Calculated properties

- AuSn [P2_1/m]: rMS-RPBEl V/N 22 Å^3/atom; vs observed: AuSn (P63/mmc): volume = 22.35 Å³/atom (diffraction)
- Co6TiSi4 [P-6m2]: PET-OMat-S (machine-learned potential) V/N 12 Å^3/atom
- Hf3MnCo2 [P-3m1]: PET-OMat-S (machine-learned potential) V/N 16 Å^3/atom
- Zr4HfCrN6 [C2/m]: PBEsol V/N 13 Å^3/atom
- Bi3O4At [P4/mmm]: HSE06 V/N 20 Å^3/atom
- InSnSb [Cm]: PBEsol V/N 27 Å^3/atom
- NbRu5CoAl5 [I-4m2], 9 GPa: PBEsol V/N 13 Å^3/atom
- VIr3Ga2 [P4/mmm], 5 GPa: HSE06 V/N 13 Å^3/atom
- Ge8Bi2AsP3 [Pm]: r2SCAN V/N 21 Å^3/atom
- BaSiP2O8 [C2/m], -2.4% biaxial strain parallel to (001): MACE-MPA-0 (machine-learned potential) V/N 13 Å^3/atom
- CH4N2S [P21212]: r2SCAN+D3(BJ) V/N 10 Å^3/atom
- La2Pd [Pnma]: PET-OMat-S (machine-learned potential) V/N 29 Å^3/atom
- Ni3PtPd3Al [C2/c]: PBEsol V/N 13 Å^3/atom
- N-Nb2O5 [C2/m], -1.2% biaxial strain parallel to (001): PET-OMat-S (machine-learned potential) V/N 15 Å^3/atom; vs observed: unstrained Nb2O5 (C2/c): volume = 11.91 Å³/atom (diffraction)
- SnGeBi4Te8 [Cm], ε_[010] = -1.5%, uniaxial: MACE-MPA-0+D3(BJ) (machine-learned potential) V/N 32 Å^3/atom
- Ti2TaC [P6_3/mmc], 5 GPa: HSE06 V/N 14 Å^3/atom
- Pb3CdS4 [P4/mmm]: r2SCAN V/N 25 Å^3/atom
- Mg2Al [P2_1/m]: HSE06 V/N 21 Å^3/atom
- Ni2Ge [P4/nmm], -2% biaxial strain parallel to (001): MACE-MPA-0 (machine-learned potential) V/N 12 Å^3/atom
- RbNa2Bi [Pmmn]: vdW-DF-cx (remark: doubtful: it relaxed to a cell whose proportions differ from the given one's by over 8%) V/N 38 Å^3/atom
- SrZrN2 [I-42d]: r2SCAN V/N 18 Å^3/atom
- Fe5MnNi6 [Immm]: SevenNet-l3i5 (machine-learned potential) V/N 11 Å^3/atom
- CoGe [P6/mmm]: PBEsol V/N 13 Å^3/atom
- RhCo3Ag3Cu [P-4m2]: PET-OMat-S (machine-learned potential) V/N 14 Å^3/atom
- Sc2InSe [R-3m], ε_[11-20] = +3%, uniaxial: PBEsol V/N 22 Å^3/atom
- BiNS2Cl6 [Immm]: rev-vdW-DF2 V/N 26 Å^3/atom
- GeSiC [Ima2], at 3 GPa: GFN1-xTB (tight binding) (remark: doubtful: it relaxed to a cell whose proportions differ from the given one's by over 8%) V/N 14 Å^3/atom
- ZrTiSn2Se2 [P4mm], 3 GPa: MACE-MPA-0 (machine-learned potential) V/N 21 Å^3/atom
- Mg2La3YO8 [Amm2]: MACE-MPA-0 (machine-learned potential) V/N 13 Å^3/atom
- Ti2ZrRuN4 [P-6m2], 6 GPa: r2SCAN V/N 10 Å^3/atom
- Si3N [Cmmm]: optPBE-vdW V/N 33 Å^3/atom
- Mg2PdAl [P6_3/mmc]: r2SCAN V/N 18 Å^3/atom